compound; symmetry; case; functional; remark; atomic volume [Å^3/atom]; lab value
LiCdPS4; I-4; -; WC; -; 23.1; -
In3GaO6; R3; -; DFT (LDA); -; 11.7; -
TiNbMoCu; F-43m; -1% biaxial strain in the (001) plane; PET-MAD-S 1.6 (machine-learned potential); -; 15.3; -
BiLaO2Se; I4mm, no. 107; -; DFT-PBEsol; -; 18.9; -
PdAu4Sn; C2/m; +1.5% biaxial strain in the (010) plane; BEEF-vdW; -; 19.1; -
Sn8RhRu3; P422, no. 89; +2% biaxial strain in the (100) plane; hybrid DFT (HSE06); -; 19.8; -
ReB3; R-3m, no. 166; -; hybrid DFT (HSE06); -; 9.0; -
TaPd2; Cmcm; -; HISS+SOC; doubtful; 15.6; TaPd2 (Immm): volume 15.36 Å³/atom (diffraction)
ZnTe; P42/mnm, no. 136; -; DFT-PBEsol; -; 29.4; ZnTe (F-43m): volume 28.08 Å³/atom (diffraction)
Ti3TaHf2N6; R32, no. 155; -; DFT (r2SCAN); -; 10.4; -
SnTi3O8; Immm, no. 71; -; r2SCAN+D3(BJ); -; 10.8; -
BiAgNa2; Cmcm, no. 63; -; DFT (r2SCAN); -; 27.4; -
wurtzite GaP; P63mc; -; DFT (r2SCAN); -; 20.2; GaP (F-43m): volume 20.24 Å³/atom (diffraction)
Pb3Sn2S3Se2; R3m; at 0.5 GPa; revPBE0+SOC; -; 27.6; -
Ge2S2SeTe; P3m1, no. 156; -; optB88-vdW; -; 23.6; -
InLaSe2; R-3m, no. 166; -; DFT-PBEsol; -; 30.3; -
SnPtMg; F-43m, no. 216; -; DFT (LDA); -; 20.4; -
WOCl4; I4; +0.5% biaxial strain in the (001) plane; rVV10; -; 23.3; unstrained WOCl4 (I4): volume 23.94 Å³/atom (diffraction)
Zr5Ta2; I4/mmm, no. 139; -; PET-MAD-S 1.6 (machine-learned potential); -; 21.9; -
Ag2Ca; C2/m, no. 12; -; DFT (LDA); -; 21.3; Ag2Ca (Imma): volume 23.05 Å³/atom (diffraction)
BaPdGe3; I4mm; at 2 GPa; DFT (r2SCAN); -; 21.3; -
LaPtGaN; P4/nmm; -; PET-OMAD-S (machine-learned potential); -; 17.4; -
NbHfK2O6; Fm-3m, no. 225; -; DFT (LDA); -; 13.0; -
ZnMg2O3; I4/mmm, no. 139; +2.4% uniaxial strain along [110]; DFT (r2SCAN); -; 9.5; -